Calculated properties

| compound | symmetry | system | theory | result | observed |
|---|---|---|---|---|---|
| beta-vanadium pentoxide | - | - | r2SCAN+U+rVV10 | bulk modulus 66 GPa | V2O5 (Pmmn): bulk modulus 50 GPa |
| calcium tantalum oxide (Ca8Ta16O31) | Cm | - | r2SCAN | calculated energy band gap 1.35 eV | - |
| gadolinium manganese oxide (Gd2Mn2O7) | Ima2 | - | r2SCAN | cell volume per atom 11.4 A^3/atom | - |
| tantalum vanadium carbide (TaV2C) | Cmcm | - | r2SCAN | formation energy from the elements -0.44 eV per atom | - |
| ThHf5N8 | P4332 | - | HSE06 | calculated lowest direct bandgap 1.99 eV; calculated fundamental gap including spin–orbit effects 1.92 eV | - |
| AgCuBeSiTe4 | I-4 | H(i) | r2SCAN, against HSE06's band edges | donor ionisation energy (EC − ED) 1.13 eV; acceptor level position above Ev 0.63 eV; deepest defect energy level (above the VBM or below the CBM, whichever is closer) 0.63 eV; ΔE_form(H_i, q = +1) at the VBM 1.23 eV | - |
| Fe4CoZn4 intermetallic | I4/mmm | - | r2SCAN | cell volume per atom 12.4 A^3/atom | - |
| In2ThI6 | P21/c | - | r2SCAN+rVV10 | magnetic moment per atom 0.00 μB/atom | - |
| tantalum molybdenum nitride (TaMoN) | P4/nmm | - | r2SCAN | cell volume per atom 12.3 A^3/atom | volume 12.34 Å³/atom (diffraction) |
| ZnGa4GeSi3O15 | P2_1/m | carriers: electrons | HSE06 | smallest vertical energy difference, up to 5 eV, between the electron band and the next band near the conduction band edge in HSE06 1.23 eV | - |
| Mg16Al13 intermetallic | I-43m | (310) facet | r2SCAN | surface energy σ 0.82 J m-2 | - |
| MnFe3Pd5 intermetallic | C2 | - | r2SCAN | cell volume per atom 14.1 A^3/atom | - |
| sodium molybdenum oxide (NaMo2O5) | P-1 | - | r2SCAN | bulk modulus 118 GPa | - |
| NiAs-type magnesium selenide | P6_3/mmc | - | an optimally tuned hybrid (PBE-based) | tuned fraction of short-range exact exchange 37.5 %; second central moment of the Wannier function used in the tuning procedure 2.25 Å² | - |
| La2BeGeO6 | Fm-3m | - | r2SCAN | cell volume per atom 10.7 A^3/atom | - |
| monocalcium aluminate | P2_1/m | - | PBE0 | magnetic moment per atom 0.00 μB/atom | - |